## Ni2AuCuSn4 [P2/m], Li substituting for Ni (next to 2 Cu and 6 Sn), 1 in 8
PBEsol results
lattice parameter a: 5.177 angstrom
lattice parameter b: 4.096 angstrom
cell parameter along the c axis: 7.004 angstrom
mean distance between the dopant and its 8 nearest neighbours: 2.639 angstrom
ΔV/V (per-atom volumes): 0.871 %

## Cs2PtCl3F3 [Fmm2]
PET-MAD-S 1.6 (machine-learned potential) results
remark: doubtful: the cell and its end members may not have kept one structure
mixing enthalpy with respect to Fm-3m Cs2PtF6 and Fm-3m Cs2PtCl6: 29.38 meV atom⁻¹

## Cd2HfSiO6 [Cm]
PBE results
atomic volume: 11 A^3/atom

## Ta2AgCu3 [P3m1], neutral antisite Ta on the Ag sublattice, 24-atom cell, chemical potentials of the pure elements
MACE-MPA-0 (machine-learned potential) results
E_form: 0.9 eV

## Re2C [P63/mmc], neutral O interstitial, 24-atom supercell
revTPSS results
D(E) averaged from about 0.4 eV below to about 0.4 eV above E_F: 0.359 states/eV per atom

## CuPt-ordered GaAlAs2 [R3m], (11-20) surface, 14.0 Å film
PBEsol results
mean nearest-neighbour distance: 2.440 angstrom
geometric slab thickness excluding atomic radii: 12.51 angstrom
min. internuclear distance: 2.419 angstrom

## (100)-oriented Pt2GeSi surface [Pmn21], t_film = 7.3 Å
LDA results
remark: doubtful: it includes the strain energy of another functional's geometry
specific surface energy: 1.6 J/m²

## Si2CO6 [C2], neutral antisite Si on the C sublattice, 36-atom cell, chemical potentials of the pure elements
PET-OMat-S (machine-learned potential) results
E_form: -5.2 eV

## HfZrNbGeO8 [Pm]
PBEsol results
D(E) averaged from about 0.4 eV below to about 0.4 eV above E_F: 0.223 states/eV per atom

## (0001)-oriented β-germanium(IV) nitride surface [P63/m], t_film = 4.7 Å
HSE06 results
ionization potential (IP): 6.8 eV

## Mg2TiGeO6 [R3], neutral antisite Mg on the Ge sublattice, 40-atom supercell
PBE results
mean outward NN displacement Δr around the defect: 0.134 angstrom
largest host-atom relaxation distance: 0.171 angstrom

## Pb6S5Se [P2/m]
PBE results
remark: doubtful
electron effective mass: 0.16 m₀

## (100)-oriented VMoCo2Si2 surface [Pmn21], t_film = 7.1 Å
LDA results
remark: doubtful: it includes the strain energy of another functional's geometry
specific surface energy: 3.5 J/m²

## TiSeTe [P-3m1], neutral antisite Se on the Te sublattice, (0001) biaxial strain ε = +1% (indexed on the ordered crystal's axes), 24 atoms per cell, elemental reference states
PET-OMAD-S (machine-learned potential) results
remark: doubtful: it includes the strain energy of another functional's geometry
E_form: -0.5 eV

## SrCaScVO6 [I-4]
PBE results
calculated bandgap energy: 1.5 eV

## α-silver difluoride, nanosheet, 2-layer
r2SCAN+D3(BJ) results
cleavage energy: 0.7 J/m²

## chalcopyrite CuGaSe2 [I-42d], (110) surface, 12.0 Å film
PBE results
ionization potential (IP): 5.1 eV

## FePd3 [Pmmm]
PBE results
softest optical mode frequency at q = 0 (negative if unstable): 90.55 cm^-1

## YLuSiGeO7 [P1]
r²SCAN results
atomic volume: 13 A^3/atom

## HfSiC2 [P3m1], neutral antisite Si on the C sublattice (next to 1 Hf and 3 Si), 32-atom cell, chemical potentials of the pure elements
r²SCAN results
E_form: 1.8 eV

## SrFe2As2 [I4/mmm], (100) surface, 7.9 Å film
PBE results
vacuum work function: 3.8 eV

## TiSiN2O [Cm]
PBE results
orientationally averaged electronic relative permittivity ε_r,∞: 5.365
directionally averaged long-wavelength refractive index: 2.316

## (001)-oriented HfSn surface [P213], t_film = 8.4 Å
PBEsol results
mean nearest-neighbour distance: 2.901 angstrom
geometric slab thickness excluding atomic radii: 6.522 angstrom
min. internuclear distance: 2.882 angstrom

## SnSiC2 [P3m1], neutral vacant C site (next to 1 Si and 3 Sn), 36-atom cell, chemical potentials of the pure elements
PBEsol results
E_form: 1.0 eV

## (001)-oriented Mg2ZnO3 surface [Immm], t_film = 4.5 Å
PBE results
specific surface energy: 2.2 J/m²

## Zr2Ir [I4/mcm], (101) surface, 10.6 Å film
PBEsol results
specific surface energy: 2.0 J/m²

## Sr2NbPbO6 [P4/mmm]
MACE-MPA-0 (machine-learned potential) results
atomic volume: 15 A^3/atom

## (100)-oriented tetragonal perovskite strontium hafnate surface, t_film = 8.7 Å
PBE results
mean nearest-neighbour distance: 2.122 angstrom
geometric slab thickness excluding atomic radii: 7.733 angstrom
min. internuclear distance: 1.934 angstrom

## (10-10)-oriented wurtzite indium(III) antimonide surface, t_film = 15.9 Å
PBEsol results
specific surface energy: 0.4 J/m²

## HfZrN2 [P4/mmm]
PET-OMAD-S (machine-learned potential) results
atomic volume: 12 A^3/atom

## YCl3 [C2/m], sheet, 1 layer
LDA results
EA: 3.8 eV

## beta-silicon nitride
HSE06@PBE results
calculated minimum direct band gap: 5.993 eV
observed: Si3N4 (cubic spinel, Fd-3m): band gap = 4.8 eV (powder, soft X-ray absorption and emission spectroscopy)